DFT-r2SCAN gives the Cd₄ZnS₃Se₂ (100) surface (Imm2, no. 44) (6.2 Å thick) a calculated Eg (direct) of 2.191 eV.
PBE0@PBE predicts that the (001) surface of β-TaNO (P21/c) (10.2 Å film) has a calculated Eg (direct) of 3.833 eV. Experimentally, bulk TaNO (P21/c) has a smallest direct gap of 2.67 eV (powder, optical).